First-principles data

TaCu3 (Pm-3m, #221) | r2SCAN+SOC | calculated VBM–CBM gap: 0.00 eV
CdAl4P4S (R3m, #160) | DFT-PBEsol (remark: without LO-TO splitting) | ω_max(Γ): 473 cm^-1
Cr4Ru (I4/m) | DFT-HSE06 | average volume per atom: 11.6 Å^3/atom
ZnIn4N4S (R3m) | DFT-PBEsol | softest optical mode frequency at q = 0 (negative if unstable): 42.16 cm^-1
ordered GaP0.4As0.4Sb0.2 (Imm2, #44) | DFT-HSE06 | calculated direct gap Eg,dir: 1.312 eV
D019 Fe3Ga (P6_3/mmc, #194), +0.8% uniaxial strain parallel to [0001] | DFT-r2SCAN | average volume per atom: 12.2 Å^3/atom [observed: unstrained Fe3Ga (Pm-3m): volume = 12.67 Å³/atom (diffraction)]
NiB (Pnma) | DFT-PBEsol | ΔEf: -0.30 eV/atom [observed: NiB (Cmcm): formation enthalpy = -46 kJ/mol, or -0.2384 eV/atom (quoted from thermochemical reference data)]
ordered Sn0.5Si0.5O2 (I-4, #82) | DFT-r2SCAN | average volume per atom: 17.9 Å^3/atom
ZrPdIn2 (P4/mmm, #123) | DFT-PBEsol | bulk modulus K: 119 GPa
NbPtAl2 (P4/mmm, #123), +0.75% uniaxial strain parallel to [001] | DFT-r2SCAN (remark: without LO-TO splitting) | ω_max(Γ): 341 cm^-1
Sr3OSe2 (P-3m1, #164), lattice parameters set to Sr3OS2 values | MS2 | calculated VBM–CBM gap: 2.21 eV
ordered Hf0.5Ti0.5Pd2Al (P-6m2, #187) | PET-OMat-S (machine-learned potential) | ΔEf: -0.76 eV/atom
AlNiPt2 (P4/mmm, #123) | DFT-HSE06 | calculated VBM–CBM gap: 0.00 eV
NdCoSi3 (I4mm, #107) | PBEsol+SOC | D(E) averaged from about 0.2 eV below to about 0.2 eV above EF: 1.155 states/eV per atom | largest local magnetic moment (spin contribution): 2.897 μ_B | maximum on-site orbital magnetic moment (absolute value): 1.997 μ_B
CsRbCaFI3 (Imm2, #44) | PET-MAD-S 1.6 (machine-learned potential) | average volume per atom: 40.0 Å^3/atom
NaBiTi2O6 (sodium bismuth titanate) (Imm2, #44) | SCAN+rVV10 (remark: doubtful) | electron band mass: 1.75 m0
CaPd2PSi (I4mm, #107) | DFT-r2SCAN | ρλ along the c-axis: 11.54 10⁻¹⁶ Ω m²
ordered Hf1.5Ti0.5CN (Pmm2, #25) | MACE-MPA-0 (machine-learned potential) | average volume per atom: 11.6 Å^3/atom
Li2Sr2PAs (P-6m2) | DFT-PBEsol | average volume per atom: 22.5 Å^3/atom
Se2Cl (C2/m) | DFT (LDA) | ΔEf: -0.24 eV/atom
Zn3Ir (I4/mmm, #139) | PET-OMAD-S (machine-learned potential) (remark: without LO-TO splitting) | ω_max(Γ): 210 cm^-1
Sn5GeSi3C (Cm, #8) | DFT-r2SCAN | shortest Si nearest-neighbour distance: 2.403 Å | maximum distance from Si to its first-shell neighbors: 2.638 Å
chalcopyrite silver gallium sulfide | DFT (LDA) | calculated VBM–CBM gap: 0.91 eV [observed: band gap = 2.64 eV (chalcopyrite)]
ferroelectric LiNbO3 (R3c), +1.2% uniaxial strain along [0001] | QSGW | calculated VBM–CBM gap: 6.24 eV [observed: unstrained LiNbO3 (R3c): band gap = 4.19 eV (ultraviolet reflectivity)]
YTiC (P4/nmm, #129), lattice parameters set to YTiO values | DFT-r2SCAN | D(E) averaged from about 0.2 eV below to about 0.2 eV above EF: 0.732 states/eV per atom
Ti2PtNiCu2Al2 (P-4m2, #115) | DFT-r2SCAN (remark: doubtful: the average over energy may be far from the value at the Fermi level itself, and can even change the other way) | D(E) averaged from about 0.2 eV below to about 0.2 eV above EF: 0.434 states/eV per atom
Al3P2Sb (I-4m2), -2% biaxial strain in the (001) plane | SOGGA | calculated direct gap Eg,dir: 0.986 eV
MgThIBr5 (Cm, #8) | rVV10 | hole effective mass (harmonic mean over directions): 1.786 m0 | arithmetic mean of the Voigt and Reuss shear moduli: 4.78 GPa | VRH-averaged elastic modulus E: 12.81 GPa | max. Γ phonon freq. (computed cell): 278.6 cm^-1 | E_mix (ref. MgThI6 and MgThBr6, both P-31m): 3.333 meV atom⁻¹ | Poisson's ratio (Voigt–Reuss–Hill average): 0.340
ordered CaHf1.5Zr0.5Ir2 (C222, #21) | r2SCAN+SOC | D(E) averaged from about 0.4 eV below to about 0.4 eV above EF: 0.576 states/eV per atom | E_mix (ref. CaHf2Ir2 and CaZr2Ir2, both I4/mmm): 0.940 meV atom⁻¹
Ti4Al3 (P6/mmm) | DFT (LDA) | softest optical mode frequency at q = 0 (negative if unstable): 162.4 cm^-1
Cu2CdSiS4 (Pmn2_1, #31), at 7.5 GPa | DFT-HSE06 | average volume per atom: 17.9 Å^3/atom [observed: Cu2CdSiS4 (Pmn21) at ambient pressure: volume = 19.24 Å³/atom (diffraction)]
ordered Ba0.5Sr0.5TeO3 (R-3, #148) | r2SCAN+D4 (remark: without LO-TO splitting) | ω_max(Γ): 734 cm^-1